Simulation summary

With r2SCAN+SOC, we obtain for uranium digermanide (UGe2) (Cmmm, No. 65) a near-Fermi-level density of states (DOS, window half-width ≈ 0.2 eV) of 0.922 states/eV per atom, a maximum local spin moment of 1.893 Bohr magnetons and a largest orbital moment magnitude on any atom of 1.109 Bohr magnetons. In the lab, it shows an ordered moment of 1.4 μB (orthorhombic, for U, quoted from earlier experiment). With DFT-LDA, we obtain for Ag3AuS6 (P1) a computed band gap Eg of 0.00 eV. Calculations on TiAuAg (I4mm, No. 107) with DFT (PBEsol) yield a lowest optical phonon frequency at Γ (imaginary shown as negative) of 137.7 cm^-1. With TPSS, we obtain for BaPbTi2O6 (Pmm2, No. 25) a computed band gap Eg of 2.10 eV. With PET-OMat-S (machine-learned potential), we obtain for TiWCo9Cu (R3m, No. 160) (uniaxially strained by +0.75% along [1-100]) an energy relative to the unstrained structure of 0.481 meV per atom and a σ_uniaxial (tensile > 0) of 1.768 GPa. Calculations on La4SiSbTe2 (Imma, No. 74) with r2SCAN meta-GGA yield a ΔHf of -1.53 eV per atom. Calculations on an atomically thin sheet of chromium(III) oxychloride (CrOCl) with LAK yield a maximum local spin moment of 2.911 Bohr magnetons. Calculations on Ti2IrGa3 (R-3m) with HSE06 hybrid DFT (remark: doubtful: it includes the strain energy of another functional's geometry) yield a ΔHf of -0.56 eV per atom.